crystal, space group, case, theory, calculated energy gap [eV], experiment
Ag2CoCuSn4, No. 156, -, AM05, 0.00, -
Mn4N, No. 221, -, MS1, 0.00, -
CdI2-type S2Si, No. 164, -, M05, 2.91, -
F6Li8S, No. 148, -, HSE12s, 6.51, -
Ba2ScBiO6, P4/mmm, P4/mmm order with 67% unlike pairs, TASK, 1.36, -
YScZnIn, P-43m, -, vdW-DF3-opt2, 0.00, -
BiCa4N2SbZn2, No. 139, -, HSE06, 0.00, -
AgS4SnTi, No. 74, -, r2SCAN, 0.00, -
Al2B2Mn, No. 127, -, r2SCAN, 0.00, -
Ge2Te, Cmcm, on the lattice of Si2Te, HSE06, 0.00, -
Se7TeVW3, No. 156, -, PBEsol, 0.00, -
InAl2N2As, P3m1, on the lattice of InAl2N2P, PBEsol, 0.00, -
F2Hg, No. 62, -, GLLB-SC, 2.77, -
TaNbRh6, P4/mmm, -, AM05, 0.00, -
Al2CdO4, No. 74, -, HSE03, 3.63, -
CaRh3Sn2, P6/mmm, on the lattice of CaRh3Ge2, r²SCAN+SOC, 0.00, -
Al3GaSe6, No. 8, -1.5% biaxial strain parallel to (001), HSEsol, 2.71, -
RbGaBiH, P3m1, -, HSE06, 0.33, -
UPt, Cmcm, -, LDA, 0.00, "UPt (phase not stated): band gap 0 eV (a metal, no gap)"
scheelite-type O4VY, -, at 1.5 GPa, vdW-DF, 2.93, O4VY (I41/amd) at ambient pressure: band gap 3.8 eV
Li2PtH6, Fm-3m, "+2% uniaxial strain along [110], other dimensions held", HSE06, 3.88, -
C2H8CdI2N4S2, P21/c, -, PBEsol+D3(BJ), 3.15, optical gap 3.83 eV (ultraviolet cut-off of the transmission spectrum)
CB4Cl6O, R3m, at 0.5 GPa, GW (G0W0 from HSE06), 7.28, -
CaCs2O4Sn, No. 1, -, HSE12s, 3.88, -
ClNZr, No. 129, -, r2SCAN, 2.66, ClNZr (R-3m): band gap 3.0 eV
AlAsIn2N2, No. 156, -, HSE06, 0.00, -
ScNiO3, Pnma, spins alternating (110) planes, HSE06, 2.12, -
Ca2CrO3I, P4/nmm, on the lattice of Ca2CrO3Br, HSE06+D3(BJ), 3.59, -
Ge3Se3SnTe, No. 38, -, r²SCAN0, 1.11, -
CoNi3Si2, No. 187, -, TM, 0.00, -
GeHfO8Si2, No. 143, -, vdW-DF, 4.72, -
Al3CuPt, No. 44, -, rSCAN, 0.00, -